Computed values

Compound; Symmetry; System; Method; Theoretical bandgap energy [eV]; experiment
HfSSe; P-3m1, trigonal; ultrathin sheet, layer count 3; HSE03; 1.13; -
Al3P2As; I-4m2, tetragonal; (1 0 0) surface plane, film 7.9 angstroms in thickness; HSE06@PBE; 2.01; -
MoWReO9; P3m1, trigonal; -; optB88-vdW; 0.00; -
cubic Mg2Ge; -; -; PW91; 0.17; band gap = 0.54 eV (antifluorite, 298 K, indirect)
Ge2SSe; Pmc21, orthorhombic; ultrathin sheet, layer count 2; HSE06@PBE; 1.56; bulk Ge2SSe (alloy, Pnma): band gap = 1.38 eV (polarised absorption and photoreflectance)
Cd2MgC3N6; C2/m, monoclinic; -; HSE06@PBE; 3.60; -
Pb2Cs2BrCl5; I4/mmm, tetragonal; -; HSE06@PBE; 2.48; -
Ni3S2; R32, rhombohedral; (0001) surface plane, film 7.0 angstroms in thickness; DFT (PBEsol); 0.00; bulk Ni3S2 (R32): band gap = 0 eV (a metal, no gap)